{"formula": "TiCuIn", "sg": "P6_3/mmc", "xc": "SevenNet-l3i5 (machine-learned potential)", "bulk modulus B_0 [GPa]": 114}
{"formula": "Na2PdClBr3", "sg": "Amm2", "xc": "DFT-PBEsol", "remark": "doubtful", "⟨ε_∞⟩": 3.582, "polarization-averaged long-wavelength refractive index": 1.893}
{"formula": "Cs2PbCl2At2", "sg": "I4/mmm", "case": "uniaxial strain ε = -1% along [110]", "xc": "DFT-PBEsol", "volume per atom [Å³ per atom]": 43.5}
{"formula": "TaPt", "sg": "Amm2", "xc": "DFT-r2SCAN", "electronic density of states near the Fermi level (within about 0.2 eV) [states/eV per atom]": 0.739}
{"formula": "Y6Sb3Te2Se", "sg": "C2/m", "xc": "DFT-HSE06", "volume per atom [Å³ per atom]": 28.4}
{"formula": "GeGa2Te4", "sg": "R-3m", "xc": "DFT (LDA)", "heat of formation [eV per atom]": -0.16}
{"formula": "Cs3AuBr2", "sg": "I4/mmm", "xc": "DFT-PBEsol", "bulk modulus B_0 [GPa]": 12}
{"formula": "Hg5Se4Te", "sg": "R3m", "case": "uniaxial strain ε = +2.4% along [0001]", "xc": "DFT-r2SCAN", "remark": "without LO-TO splitting", "top zone-centre optical mode [cm⁻¹]": 169}
{"formula": "Sn2HfSiS2Se6", "sg": "Cm", "xc": "r2SCAN+D3(BJ)", "ΔE_mix vs. P3m1 SnHfSSe3 and P3m1 SnSiSSe3 [meV/atom]": 37.28}
{"formula": "WTaNbAl9", "sg": "Fmm2", "xc": "DFT (LDA)", "volume per atom [Å³ per atom]": 15.1}
{"formula": "In3GaAlP5", "sg": "Cm", "case": "at 4 GPa", "xc": "DFT-r2SCAN", "longest P bond length in the first coordination shell [Å]": 2.526, "volume change [%]": -4.653}
{"formula": "4H-ZnS", "sg": "P63mc", "case": "+1% uniaxial strain along [0001]", "xc": "vdW-DF", "volume per atom [Å³ per atom]": 21.2, "observed": "unstrained ZnS (4-layer polytype, P63mc): volume 19.81 Å³/atom (diffraction)"}